DFT results

According to DFT (PBEsol), SbTaO4 in Pc has a volume of 13.1 Å³ per atom. As measured, SbTaO4 (Pnna) has a volume of 13.37 Å³/atom (diffraction). According to DFT (PBEsol), the (100) surface of Ge5C in I-4m2 (7.5 Å film, hydrogen-capped) (remark: doubtful) has a work function of 3.85 eV. According to DFT (PBEsol), a neutral Hf vacancy (site 3 of 4) in Hf4ZrN5 in Cm (30-atom cell) has a mean outward shift of the defect site's first shell of neighbours of 0.250 Å and a largest shift of a host atom of 0.268 Å. According to MACE-MPA-0 (machine-learned potential), a (11-20)-oriented surface of RhCo in R-3m (6.5 Å film) has a surface energy of 2.25 J/m². At the PET-OMAD-S (machine-learned potential) level, lithium aluminum disulfide in I-42d shows a shear modulus (Hill average) of 21.50 GPa, a Young's modulus (Hill average) of 55.79 GPa, an elastic constant C11 of 66.05 GPa, an elastic constant C12 of 29.23 GPa, an elastic constant C13 of 39.82 GPa and an elastic constant C33 of 64.24 GPa. At the DFT (LDA) level, In substituting for Si (site 1 of 5) in GeSi5C5Sn in P3m1 (1 in 15) shows a density of states within about 0.4 eV of the Fermi level of 0.094 states/eV per atom. At the PBE+D3(BJ) level, a neutral Li vacancy in half-Heusler lithium zinc phosphide (24-atom cell) (remark: doubtful) shows a net spin moment of the cell of 0.064 μB and a largest spin moment on one atom of 0.008 μB. At the WC level, the (0001) surface of α-Ti in P63/mmc (11.5 Å film) (remark: doubtful: it includes the strain energy of another functional's geometry) shows a surface energy of 2.13 J/m². When Ti (P63/mmc) is measured, the mean surface energy is 1.7 J/m². According to DFT (r2SCAN), NiAs-type vanadium monophosphide has a volume of 13.3 Å³ per atom. When it is measured, the volume is 13.62 Å³/atom (diffraction). At the DFT (PBEsol) level, the (010) surface of TiTaSi4 in Amm2 (3.5 Å film) shows a density of states within about 0.2 eV of the Fermi level of 0.978 states/eV per atom. According to DFT (PBE), a (0001)-cut slab of cobalt metal (about 14 Å thick, with Pd for the outermost Co) has a magnetic moment of 1.25 μB per atom. According to DFT (PBEsol), a (001)-oriented surface of β-tin elemental silicon in I41/amd (9.8 Å film) has a work function of 4.33 eV. In the lab, Si (Fd-3m) shows a work function of 4.85 eV (single crystal, (001) face, 2x1 reconstructed clean surface). At the HSE06@PBE level, a 2D sheet of HfZr2Se6 in R-3 (2 layers) shows an ionization energy of 6.02 eV. At the DFT (PBE) level, Sr substituting for K in KO3Cl phase II in R3m (1 in 7) shows a largest spin moment on one atom of 0.194 μB. According to DFT (PBEsol), a (11-20)-oriented surface of ZnInAlO4 in R3m (6.6 Å film) has a calculated band gap of 1.73 eV. According to SevenNet-0 (machine-learned potential), Ti4FeCo5Ga2 in Amm2 has a bulk modulus of 171 GPa. According to PW91, neutral H in an interstitial position in TaNbGa6 in C2/m (24-atom cell, from the pure elements) (remark: doubtful: it includes the strain energy of another functional's geometry) has a formation energy of 1.00 eV. According to DFT (PBEsol), a (110)-oriented surface of Mn2CoNi in P4/mmm (4.0 Å film) has a mean distance to the nearest neighbour of 2.377 Å, a distance between the film's outermost nuclei of 2.104 Å and a shortest distance between two atoms of 2.370 Å. According to DFT (LDA), a (001)-oriented surface of PdNiSi2 in P21/m (17.8 Å film) has a work function of 4.83 eV. According to PET-MAD-S 1.6 (machine-learned potential), Ti8C2SeS in C222 has a transverse speed of sound in a polycrystal of 3.373 km/s and an elastic Debye temperature of 447.7 K. At the DFT (PBE) level, Au4ZnCd3 in R-3m (remark: doubtful: it includes the strain energy of another functional's geometry) shows a formation energy of -0.08 eV per atom. At the DFT (LDA) level, a 2D sheet of germanous oxide in P4/nmm (3 layers) shows an electron affinity of 4.08 eV. According to DFT (PBEsol), a (0001)-oriented surface of β-tritin tetranitride (6.9 Å film) has a surface energy of 1.65 J/m². At the PET-MAD-S 1.6 (machine-learned potential) level, TiWTe8 in P422 shows an elastic constant C44 of 6.97 GPa, a Poisson's ratio (Hill average) of 0.250, a longitudinal speed of sound in a polycrystal of 2.684 km/s, a transverse speed of sound in a polycrystal of 1.551 km/s and an elastic Debye temperature of 165.1 K.